Computed values

a calculation of effective masses (r2SCAN on HSE06+D3's structure, without spin-orbit coupling) gives CuSi2P3 (Cmc21) an effective hole mass mh* along the direction of smallest mass of 0.49 m_e, an effective hole mass mh* along the direction of largest mass of 1.51 m_e, a splitting between the top two valence bands at the VBM of 0.01 eV, a smallest vertical gap to the next band up among states near the conduction band edge of 0.00 eV, a minimum splitting between the top two valence bands near the VBM of 0.00 eV and a direction-averaged effective mass of electrons or holes, whichever is heavier (r2SCAN) of 0.69 m_e. a calculation of effective masses (r2SCAN on HSE06's structure, without spin-orbit coupling) gives monoclinic CdO4Te (P2/c, monoclinic) an effective hole mass mh* along the direction of smallest mass of 1.81 m_e, an effective hole mass mh* along the direction of largest mass of 2.96 m_e, a splitting between the top two valence bands at the VBM of 0.49 eV, a smallest vertical gap to the next band up among states near the conduction band edge of 3.35 eV and a minimum splitting between the top two valence bands near the VBM of 0.29 eV. a calculation of effective masses (r2SCAN on HSE06's structure, without spin-orbit coupling) gives tetragonal As4CdSi2Zn (I-4, tetragonal) an effective hole mass mh* along the direction of smallest mass of 0.33 m_e, an effective hole mass mh* along the direction of largest mass of 0.47 m_e, a splitting between the top two valence bands at the VBM of 0.13 eV, a smallest vertical gap to the next band up among states near the conduction band edge of 0.21 eV, a minimum splitting between the top two valence bands near the VBM of 0.06 eV and an abs(Ec↑ − Ec↓) of 0.00 eV. a calculation of effective masses (r2SCAN on HSE06's structure, without spin-orbit coupling) predicts that tetragonal double perovskite CdO6Sr2W has an effective hole mass mh* along the direction of smallest mass of 2.64 m_e, an effective hole mass mh* along the direction of largest mass of 36.58 m_e, a splitting between the top two valence bands at the VBM of 0.39 eV, a smallest vertical gap to the next band up among states near the conduction band edge of 0.19 eV and a minimum splitting between the top two valence bands near the VBM of 0.09 eV. a calculation of effective masses (r2SCAN on HSE06's structure, without spin-orbit coupling) predicts that monoclinic Cd3Na2O4 (Cm, monoclinic) has an effective hole mass mh* along the direction of smallest mass of 0.67 m_e, an effective hole mass mh* along the direction of largest mass of 19.5 m_e, a splitting between the top two valence bands at the VBM of 0.15 eV, a smallest vertical gap to the next band up among states near the conduction band edge of 3.75 eV, a minimum splitting between the top two valence bands near the VBM of 0.07 eV and a direction-averaged effective mass of electrons or holes, whichever is heavier (r2SCAN) of 1.77 m_e. a calculation of effective masses (r2SCAN on HSE06's structure, without spin-orbit coupling) gives trigonal As2O6Sr (P-31m, trigonal) an effective hole mass mh* along the direction of smallest mass of 6.52 m_e, an effective hole mass mh* along the direction of largest mass of 6.53 m_e, a splitting between the top two valence bands at the VBM of 0.19 eV, a smallest vertical gap to the next band up among states near the conduction band edge of 1.74 eV and a minimum splitting between the top two valence bands near the VBM of 0.01 eV. a calculation of effective masses (r2SCAN on HSE06's structure, without spin-orbit coupling) predicts that CaAgSb (Pnma) has an effective hole mass mh* along the direction of smallest mass of 0.09 m_e, an effective hole mass mh* along the direction of largest mass of 0.70 m_e, a splitting between the top two valence bands at the VBM of 0.30 eV, a smallest vertical gap to the next band up among states near the conduction band edge of 0.00 eV, a minimum splitting between the top two valence bands near the VBM of 0.23 eV and a direction-averaged effective mass of electrons or holes, whichever is heavier (r2SCAN) of 0.54 m_e. Measurements on it find a hole mass of 0.5 m_e (polycrystal, 323 K, Seebeck and Hall data). a calculation of effective masses (r2SCAN on HSE06's structure, without spin-orbit coupling) predicts that hexagonal CsLaO2 (P63/mmc, hexagonal) has an effective hole mass mh* along the direction of smallest mass of 2.63 m_e, an effective hole mass mh* along the direction of largest mass of 2.75 m_e, a splitting between the top two valence bands at the VBM of 0.25 eV, a smallest vertical gap to the next band up among states near the conduction band edge of 0.41 eV, a minimum splitting between the top two valence bands near the VBM of 0.00 eV and an abs(Ec↑ − Ec↓) of 0.00 eV. a calculation of effective masses (r2SCAN on HSE06's structure, without spin-orbit coupling) predicts that Th2Sn2N2S3 (R-3m) has an effective hole mass mh* along the direction of smallest mass of 0.38 m_e, an effective hole mass mh* along the direction of largest mass of 0.38 m_e, a splitting between the top two valence bands at the VBM of 1.89 eV, a smallest vertical gap to the next band up among states near the conduction band edge of 0.37 eV and a minimum splitting between the top two valence bands near the VBM of 1.54 eV. a calculation of effective masses (r2SCAN on HSE06's structure, without spin-orbit coupling) gives tetragonal InLiO2 an effective hole mass mh* along the direction of smallest mass of 0.89 m_e, an effective hole mass mh* along the direction of largest mass of 44.08 m_e, a splitting between the top two valence bands at the VBM of 0.20 eV, a smallest vertical gap to the next band up among states near the conduction band edge of 3.45 eV and a minimum splitting between the top two valence bands near the VBM of 0.00 eV. a calculation of effective masses (r2SCAN on HSE06's structure, without spin-orbit coupling) gives MgSc2Se4 spinel an effective hole mass mh* along the direction of smallest mass of 0.85 m_e, an effective hole mass mh* along the direction of largest mass of 0.85 m_e, a splitting between the top two valence bands at the VBM of 0.00 eV, a smallest vertical gap to the next band up among states near the conduction band edge of 0.19 eV, a minimum splitting between the top two valence bands near the VBM of 0.00 eV and a direction-averaged effective mass of electrons or holes, whichever is heavier (r2SCAN) of 0.85 m_e. a calculation of effective masses (r2SCAN on HSE06+D3's structure, without spin-orbit coupling) gives orthorhombic Br2Se2Zn3 (Pmc21, orthorhombic) an effective hole mass mh* along the direction of smallest mass of 0.28 m_e, a splitting between the top two valence bands at the VBM of 0.21 eV, a smallest vertical gap to the next band up among states near the conduction band edge of 0.82 eV and a minimum splitting between the top two valence bands near the VBM of 0.13 eV. a calculation of effective masses (r2SCAN on HSE06's structure, without spin-orbit coupling) predicts that orthorhombic GePtS (Pca21, orthorhombic) has an effective hole mass mh* along the direction of smallest mass of 0.31 m_e, an effective hole mass mh* along the direction of largest mass of 0.72 m_e, a splitting between the top two valence bands at the VBM of 0.52 eV, a smallest vertical gap to the next band up among states near the conduction band edge of 0.34 eV and a minimum splitting between the top two valence bands near the VBM of 0.00 eV. a calculation of effective masses (r2SCAN on HSE06's structure, without spin-orbit coupling) gives rhombohedral HfMgN2 (R-3m, rhombohedral) an effective hole mass mh* along the direction of smallest mass of 0.70 m_e, an effective hole mass mh* along the direction of largest mass of 1.11 m_e, a splitting between the top two valence bands at the VBM of 0.00 eV, a smallest vertical gap to the next band up among states near the conduction band edge of 4.65 eV and a minimum splitting between the top two valence bands near the VBM of 0.00 eV. a calculation of effective masses (r2SCAN on HSE06's structure, without spin-orbit coupling) gives rhombohedral GeO3Sn (R-3, rhombohedral) an effective hole mass mh* along the direction of smallest mass of 0.34 m_e, an effective hole mass mh* along the direction of largest mass of 1.23 m_e, a splitting between the top two valence bands at the VBM of 2.02 eV, a smallest vertical gap to the next band up among states near the conduction band edge of 0.51 eV and a minimum splitting between the top two valence bands near the VBM of 1.82 eV. a calculation of effective masses (r2SCAN on HSE06's structure, without spin-orbit coupling) predicts that trigonal BiO6SbSn (P312, trigonal) has an effective hole mass mh* along the direction of smallest mass of 0.54 m_e, an effective hole mass mh* along the direction of largest mass of 0.77 m_e, a splitting between the top two valence bands at the VBM of 1.34 eV, a smallest vertical gap to the next band up among states near the conduction band edge of 1.90 eV and a minimum splitting between the top two valence bands near the VBM of 1.13 eV.